| formula | symmetry | system | method | result | expt. |
|---|---|---|---|---|---|
| yttrium scandium telluride (YSc2Te4) | C2/m | - | r2SCAN | near-Fermi-level density of states (DOS, window half-width ≈ 0.2 eV) 0.504 states/eV per atom | - |
| terbium zirconium antimonide (TbZrSb) | I4/mmm | - | vdW-DF2 | near-Fermi-level density of states (DOS, window half-width ≈ 0.2 eV) 2.306 states/eV per atom; spin polarization P close to the Fermi level -66.47 %; maximum spin magnetic moment on a single atom 5.746 μB | ordered moment 5.6 μB (powder, for Tb, 2 K, neutron diffraction) |
| ScIrBi | F-43m | (110) surface, 4.5 Å film | LDA | near-Fermi-level density of states (DOS, window half-width ≈ 0.2 eV) 1.010 states/eV per atom | - |
| intermetallic Rh8Cu | I4/mmm | (110) surface plane, 11.3 Å film | r2SCAN+D3(BJ) | near-Fermi-level density of states (DOS, window half-width ≈ 0.2 eV) 1.589 states/eV per atom | - |
| lead telluride (Pb8Te) | I4/mmm | (001) surface plane, 10.0 Å film | r2SCAN | near-Fermi-level density of states (DOS, window half-width ≈ 0.2 eV) 0.460 states/eV per atom | - |
| Ti3WRu4 | R-3m | (11-20) surface, 10.8 Å film | PBEsol | near-Fermi-level density of states (DOS, window half-width ≈ 0.2 eV) 0.645 states/eV per atom | - |
| intermetallic CrAg8 | I4/mmm | - | HSE06 | near-Fermi-level density of states (DOS, window half-width ≈ 0.2 eV) 0.233 states/eV per atom; spin polarization P close to the Fermi level -11.76 %; maximum spin magnetic moment on a single atom 4.250 μB | - |
| dysprosium molybdenum boride (DyMoB4) | Pbam | (010) surface plane, 5.8 Å film | PBEsol | near-Fermi-level density of states (DOS, window half-width ≈ 0.2 eV) 1.189 states/eV per atom; spin polarization P close to the Fermi level -60.27 %; maximum spin magnetic moment on a single atom 4.750 μB | - |